Simulation summary

| Formula | Symmetry | Case | Functional | Remark | Result | lab value |
|---|---|---|---|---|---|---|
| delafossite PdCoO2 | - | +1.6% (10-10) biaxial strain | HSEsol+SOC | - | volume per atom 10.1 A^3/atom | - |
| LuMo5 | P4/mmm | +1% [100] uniaxial strain | DFT-HSE06 | without LO-TO splitting | highest phonon wavenumber at q = 0 (without LO–TO splitting) 277 cm-1 | - |
| Hf2Pt2Se7Te | P3m1 | at 4 gigapascals | r2SCAN+rVV10 | - | computed band-gap energy 0.00 eV | - |
| B1 sodium bromide | - | -1% [110] uniaxial strain | DFT-PBEsol | - | computed band-gap energy 4.06 eV | unstrained NaBr (Fm-3m): band gap = 7.1 eV |
| In5Ga2Sb7 | R3m | - | DFT-r2SCAN | - | D_calc 5.558 g cm⁻³; ⟨dNN⟩ 2.764 Å; cell parameter a 4.553 Å; lattice parameter c 78.17 Å; mean distance between the antimony site and the 4 closest atoms 2.790 Å | - |
| Zr2Mo | P-3m1 | - | DFT-HSE06 | - | electronic density of states near the Fermi level (within about 0.2 eV) 0.954 states/eV per atom | - |
| cubic triiron tetraoxide | - | at 10 gigapascals | r2SCAN+rVV10 | doubtful: the run may have ended in a false, metastable or unconverged electronic or spin state | maximum local spin moment 3.941 μ_B | Fe3O4 (Fd-3m) at ambient pressure: ordered moment = 3.7 μB (powder, for Fe, 298 K, B (octahedral) site, room temperature uncertain) |
| MnRu2Sn | Fm-3m | - | DFT-HSE06 | not the ground state | electronic density of states near the Fermi level (within about 0.2 eV) 0.715 states/eV per atom; spin polarisation in the vicinity of the Fermi level 74.36 %; maximum local spin moment 4.079 μ_B | ordered moment = 3.4 μB (for Mn, 15 K, neutron powder diffraction) |
| wakefieldite (yttrium vanadate) | - | - | DFT-HSE06 | - | computed lowest direct bandgap 4.463 eV | optical gap = 3.78 eV (at an unstated temperature, by optical absorption, on a single crystal) |
| NaGaO2 (sodium metagallate) | R-3m | - | DFT-HSE06 | - | E_form -1.61 eV per atom | - |
| MoN | P63/mmc | at 3 GPa | DFT-r2SCAN | - | volume strain εV -0.795 % | - |
| RbNaAu4P2 | I-4 | - | DFT (LDA) | - | average electron effective mass 0.34 m_0 | - |
| HfCdZn4 | P4/mmm | - | DFT-r2SCAN | - | D_calc 9.316 g cm⁻³; ⟨dNN⟩ 2.697 Å; cell parameter a 3.085 Å; lattice parameter c 10.35 Å; mean distance between the cadmium site and the 14 closest atoms 3.003 Å | - |
| Ag2InGa | P4/mmm | - | SevenNet-l3i5 (machine-learned potential) | - | elastic constant C11 52.73 GPa; elastic constant C12 70.33 GPa; elastic constant C13 59.18 GPa; elastic constant C33 75.90 GPa; elastic constant C44 -6.92 GPa | - |
| CsSiO6I | P312 | - | DFT-PBEsol | doubtful | direction-averaged hole mass mh (harmonic mean) 2.605 m_0 | - |
| Hf4SeS | P-6m2 | - | DFT-r2SCAN | - | volume per atom 20.1 A^3/atom | - |
| YSc3In2N6 | P3m1 | - | DFT-PBEsol | - | average electron effective mass 0.33 m_0 | - |
| C4F12P2 | P-1 | at 1.5 GPa | rVV10 | - | lowest zone-centre optic mode frequency (negative when imaginary) 36.54 cm-1 | - |
| Ti2N2O | C2/m | - | DFT-PBEsol | - | volume per atom 10.7 A^3/atom | - |
| ScInGaN3 | P3m1 | +1.5% [0001] uniaxial strain | DFT-r2SCAN | - | volume per atom 11.3 A^3/atom | - |
| Co2GaGe | Fm-3m | - | MACE-MPA-0 (machine-learned potential) | - | Voigt–Reuss–Hill shear modulus 51.25 GPa; polycrystalline Young's modulus (Hill) 140.9 GPa; elastic constant C11 229.3 GPa; elastic constant C12 165.4 GPa; elastic constant C44 70.32 GPa; Poisson's ratio (Hill) 0.374 | - |
| HfCuSn | P6_3mc | - | DFT-PBEsol | without LO-TO splitting | highest phonon wavenumber at q = 0 (without LO–TO splitting) 214 cm-1 | - |
| PtSe2 (platinum(IV) selenide) | R-3m | at 0.5 gigapascals | rVV10 | - | lowest zone-centre optic mode frequency (negative when imaginary) 158.0 cm-1 | - |
| GaAl3N3P | Amm2 | - | HISS | - | computed band-gap energy 0.81 eV | - |